{"formula": "C40 niobium disilicide", "sg": "P6₄22, hexagonal", "measured": "bulk modulus 191.5 GPa (single crystal, resonant ultrasound spectroscopy)", "xc": "GGA-PBE", "bulk modulus B [GPa]": 175}
{"formula": "Au₂CoCuPd₂", "sg": "Pm, monoclinic", "xc": "EAM (force field)", "bulk modulus B [GPa]": 171}